First-principles data

| formula | symmetry | functional | remark | formation energy [eV/atom] | experiment |
|---|---|---|---|---|---|
| Pd3Fe | C2/m | MACE-MPA-0 (machine-learned potential) | - | -0.1 | Pd3Fe (Pm-3m): formation enthalpy = -63.99 kJ/mol, or -0.1658 eV/atom (high-temperature direct synthesis calorimetry) |
| AgCuN | P-6m2 | LDA | - | 0.4 | - |
| Pd2SiGe | Pmc21 | SevenNet-0 (machine-learned potential) | - | -0.5 | - |
| Al2Co | P4/mmm | r2SCAN | - | -0.4 | - |
| cadmium germanium nitride | R3m | PBE | doubtful: it includes the strain energy of another functional's geometry | 0.4 | - |
| HfVO4 | R-3m | r2SCAN | - | -3.0 | - |
| ordered In0.5Ga0.5Sb | P3m1 | PBEsol | - | -0.1 | - |
| Ge2N2O | C2/m | PBE | - | -0.4 | - |